Computed values

formula, space group, system, theory, remark, result, lab value
HfNi4S4, I-42m, -, r2SCAN+rVV10, -, mean density of states in a window of roughly ±0.2 eV centred on E_F 0.815 states/eV per atom, -
PbBiAsSe5, P-1, -, r²SCAN, -, ΔE_f -0.27 eV atom⁻¹, -
cubic ZrCuF6, Fm-3m, -, LAK, -, total magnetic moment per atom 0.12 μB/atom, -
PdPt4, C2/m, -, SevenNet-l3i5 (machine-learned potential), -, Voigt–Reuss–Hill shear modulus 58.83 GPa; Young's modulus E in the Hill approximation 162.9 GPa; Poisson's ratio (Hill) 0.384; polycrystalline longitudinal sound velocity 4.076 km s⁻¹; shear sound speed (polycrystalline) 1.768 km s⁻¹; elastic Debye temperature θ_D 237.7 K, -
ordered GaTe0.5Se0.5, Ima2, -, evGW0@r2SCAN, -, computed E_g^dir 0.633 eV, "GaTe0.5Se0.5 (alloy, monoclinic, C2/m): band gap = 1.8 eV (nanostructure, photoluminescence)"
In2Ga4TeS3Se2, Cm, "[010], [001] shear strain component = +1.5%", rev-vdW-DF2, -, strain energy 0.166 meV atom⁻¹; shear stress 0.142 GPa, -
Cs3KPd2H4, Amm2, at the lattice parameters of Cs3RbPd2H4, GGA-PBEsol, -, avg. NN distance r_NN 2.234 angstrom; average of the 5 shortest interatomic distances from the K site 3.096 angstrom, -
Pt3Al, Pm-3m, +1.6% biaxial strain in the (110) plane, GGA-PBEsol, -, computed band gap E_g 0.00 eV, -
sodium hexachlorostannate (Na2SnCl6), Fm-3m, -, BLYP, doubtful, reciprocal of the direction-averaged inverse hole effective mass 1.608 m_0, -
La3Au3Bi4, I-43d, -, MACE-MPA-0 (machine-learned potential), -, ΔE_f -0.84 eV atom⁻¹, -
xenon (Xe), Im-3m, at 1.5 gigapascals, HSE06+D3, -, a 4.705 angstrom; ρ 4.187 g/cm3; avg. NN distance r_NN 4.074 angstrom; minimum first-shell distance around Xe 4.074 angstrom; longest center-to-vertex distance in the Xe coordination polyhedron 4.074 angstrom; volumetric change -28.71 %, "Xe (solid, Fm-3m) at ambient pressure: density = 3.78 g/cm³ (solid, cryogenic)"
hexagonal cerium(III) oxide, -, -, SevenNet-l3i5 (machine-learned potential), -, mean atomic volume 15.4 Å³/atom, Ce2O3 (P321): volume = 15.80 Å³/atom (diffraction)
Li2TiBr6, P-31m, -, HSE06+D3(BJ), doubtful: it includes the strain energy of another functional's geometry, ΔE_f -1.67 eV atom⁻¹, -
Ge2SnSiO8, Pmmm, -, GGA-PBEsol, -, mean atomic volume 9.8 Å³/atom, -
barium digermanide (BaGe2), P6/mmm, -, HSE, doubtful, avg. Fermi velocity v_F 6.545 10⁵ m/s, -
Co4Cu5Ni, P2/m, -, EV93, -, total magnetic moment per atom 0.73 μB/atom, -
NbW3S3Se5, P3m1, at 2 gigapascals, GFN1-xTB (tight binding), -, mean density of states in a window of roughly ±0.4 eV centred on E_F 0.351 states/eV per atom, -
chloroform (CHCl3), P63, at 8 gigapascals, r2SCAN+D3(BJ), doubtful, reciprocal of the direction-averaged inverse hole effective mass 2.510 m_0, -
CBr2Se4, Pna21, -0.75% [010] uniaxial strain, rVV10, doubtful: it relaxed to a cell whose proportions differ from the given one's by over 8%, conduction-band effective mass 0.45 m_0, -
Y6As5S, C2/m, under biaxial strain of +3% in the (001) plane, LDA, -, mean density of states in a window of roughly ±0.4 eV centred on E_F 0.186 states/eV per atom, -
TiPdGe, P-62m, +2% [1-100] uniaxial strain, HSE, -, mean atomic volume 15.5 Å³/atom, "unstrained TiPdGe (P-62m): volume = 15.52 Å³/atom (293 K, diffraction)"
scandium oxychloride (ScOCl), Pmmn, -, rev-vdW-DF2, -, Voigt–Reuss–Hill shear modulus 25.50 GPa; Young's modulus E in the Hill approximation 62.51 GPa; Poisson's ratio (Hill) 0.226, -
Ba2AuO2I, R-3m, -, r²SCAN, -, bulk modulus B_0 42 GPa, -
Ni2In-type strontium fluoride, -, at 3 gigapascals, HSE, -, volumetric change -4.529 %, -